Calculated properties

Q: What does HSE06@PBE give for a neutral oxygen-site vacancy (next to 3 Al and 1 Ga) in monoclinic GaAlO3 (supercell of 30 atoms)?
A: The calculated widest gap near the Fermi level is 3.837 eV and the calculated gap between filled and empty levels is 3.837 eV.
Experimentally, GaAlO3 (alloy, R-3c) has a band gap of 6.45 eV (film, XPS energy-loss onset).

Task: estimate the rVV10 result for tetragonal Ru2GeSi (space group P4/mmm).
Answer: density of states within about 0.2 eV of the Fermi level 0.169 states/eV per atom

Q: What does SevenNet-0+D3(BJ) (machine-learned potential) give for a silicon substitutional on gallium (site 3 of 4) in rhombohedral Ga6P5As (space group R3) (on 1 of 12 sublattice sites)?
A: The substitution energy is 0.41 eV.

Q: What does GGA-PBEsol give for orthorhombic Li2TaNbO6(010) surface (space group Amm2) (13.1 Å thick layer)?
A: The mean distance to the nearest neighbour is 1.884 Å, the distance between the film's outermost nuclei is 12.54 Å and the shortest distance between two atoms is 1.772 Å.

Task: estimate the DFT-LDA result for the (10-10) surface of hcp Cu (space group P63/mmc) (13.1 Å film).
Answer: work function 5.02 eV
Measurements on Cu (Fm-3m) find a work function of 4.7 eV (photoelectric).

Task: estimate the GGA-PBE result for cubic Ag3Pd(111) surface (space group Pm-3m) (4.7 Å thick layer).
Answer: work function 4.75 eV

Q: What does HSE06@PBE give for monoclinic GeSiO4(001) surface (space group P21/c) (9.4 Å thick layer)?
A: The ionization potential is 8.51 eV.

Q: What does AM05 give for AgSi4 (space group Fmmm)?
A: The density of states at the Fermi level is 0.296 states/eV per atom.

Q: What does HSE give for half-Heusler LuNiSb(110) surface (space group F-43m) (4.4 Å thick layer)?
A: The calculated smallest direct gap is 0.625 eV.

Task: estimate the DFT-LDA result for orthorhombic Ga3PSb2(100) surface (space group Imm2) (6.2 Å thick layer) (remark: doubtful: it includes the strain energy of another functional's geometry).
Answer: surface energy 0.75 J/m2

Q: What does PBE+D3(BJ) give for neutral tellurium on the gold site in trigonal Cd2SbAuTe5 (space group P3m1) (supercell of 36 atoms)?
A: The density of states within about 0.4 eV of the Fermi level is 0.415 states/eV per atom.

Task: estimate the GGA-PBE result for tetragonal HfZrSi2O8 (space group I-4m2).
Answer: static dielectric constant 13.0

Task: estimate the GGA-PBEsol result for a neutral rubidium-site vacancy in tetragonal rubidium hydride (space group I4/mmm) (-2% biaxial strain in the (001) plane, 32-atom supercell).
Answer: calculated widest gap near the Fermi level 2.724 eV and calculated gap between filled and empty levels 0.000 eV
Experiment gives undoped RbH (Fm-3m) a band gap of 4.91 eV (powder, optical transmission).

Q: What does GGA-PBE give for a (110) slab of CuAl (around 10 angstroms thick, outermost aluminum swapped out for bismuth)?
A: The work function is 3.52 eV.

Q: What does GGA-PBE give for a neutral arsenic-site vacancy (site 3 of 3) in monoclinic In2Al3As5 (space group C2) (supercell of 40 atoms) (remark: doubtful)?
A: The net spin moment of the cell is 0.928 μB and the largest spin moment on one atom is 0.068 μB.

Q: What does GGA-PBE give for Ca3Ag3SbPAs (space group P-6) (remark: doubtful: it includes the strain energy of another functional's geometry)?
A: The formation energy is -0.73 eV/atom.

Task: estimate the GGA-PBEsol result for rhombohedral GaAl4PSb4(11-20) surface (space group R3m) (6.4 Å thick layer).
Answer: electron affinity 4.97 eV

Q: What does PET-OMat-S (machine-learned potential) give for β-molybdenum diboride(11-20) surface (space group R-3m) (6.0 Å thick layer)?
A: The surface energy is 2.97 J/m2.

Task: estimate the PBEsol+D3(BJ) result for an aluminum substitutional on silicon in rhombohedral zinc metasilicate (space group R32) (on 1 of 8 sublattice sites) (remark: doubtful: it includes the strain energy of another functional's geometry).
Answer: substitution energy 0.69 eV

Task: estimate the r²SCAN result for triclinic TaNb5O15 (space group P1).
Answer: calculated band gap 3.09 eV

Task: estimate the PET-MAD-S 1.6+D3(BJ) (machine-learned potential) result for the (11-20) surface of GaAlPSb (space group R3m) (8.3 Å film).
Answer: surface energy 0.78 J/m2

Q: What does rev-vdW-DF2 give for rhombohedral carbon (space group R-3m)?
A: The volume is 9.0 Å³/atom.
Experiment gives C (Fd-3m) a volume of 5.67 Å³/atom (293 K, diffraction).

Task: estimate the r²SCAN result for a neutral Si vacancy (site 2 of 5) in W2MoGeSi5 (space group I4mm) (36-atom cell, from the pure elements) (remark: doubtful: it includes the strain energy of another functional's geometry).
Answer: formation energy 1.91 eV

Q: What does PBE+D3(BJ) give for a neutral iodine-site vacancy (site 3 of 4) in monoclinic MgHgI4 (space group P21/m) (supercell of 24 atoms) (remark: doubtful)?
A: The net spin moment of the cell is 0.119 μB and the largest spin moment on one atom is 0.029 μB.

Q: What does GGA-PBE give for a neutral Li vacancy (14-fold site) in LiH2N (space group C2) (32-atom cell)?
A: The net spin moment of the cell is 1.001 μB and the largest spin moment on one atom is 0.186 μB.

Task: estimate the r²SCAN result for monoclinic TaVO5(010) surface (space group P21/m) (3.7 Å thick layer).
Answer: mean distance to the nearest neighbour 1.761 Å, distance between the film's outermost nuclei 2.210 Å and shortest distance between two atoms 1.626 Å

Q: What does GGA-PBE give for rhombohedral Pd4Te3S5 (space group R3) (remark: doubtful: the cell and its end members may not have kept one structure)?
A: The energy of mixing from PdTe2 and PdS2 in the Pa-3 structure is 57.11 meV/atom.

Q: What does rev-vdW-DF2 give for BiI3-type vanadium tribromide?
A: The volume is 26.3 Å³/atom.

Q: What does HSE06@PBE give for monoclinic hafnium(IV) oxide?
A: The calculated smallest direct gap is 5.972 eV.
Experimentally, HfO2 (P21/c) has a smallest direct gap of 5.61 eV (monoclinic, powder, 300 K, diffuse reflectance).

Task: estimate the vdW-DF-cx result for a neutral molybdenum-site vacancy in hexagonal MoNbS2Se2 (space group P-6m2) (24-atom supercell, referenced to the pure elements) (remark: doubtful: it includes the strain energy of another functional's geometry).
Answer: formation energy 6.54 eV

Q: What does HSE06@PBE give for rhombohedral dibismuth tritelluride (space group R-3m)?
A: The calculated band gap is 0.52 eV.
When Bi2Te3 (R-3m) is measured, the band gap is 0.15 eV (300 K).

Task: estimate the GGA-PBE result for a neutral nitrogen-site vacancy (site 6 of 8) in monoclinic GeSi2N4 (space group Pm) (28-atom supercell, referenced to the pure elements) (remark: doubtful: it includes the strain energy of another functional's geometry).
Answer: formation energy 5.47 eV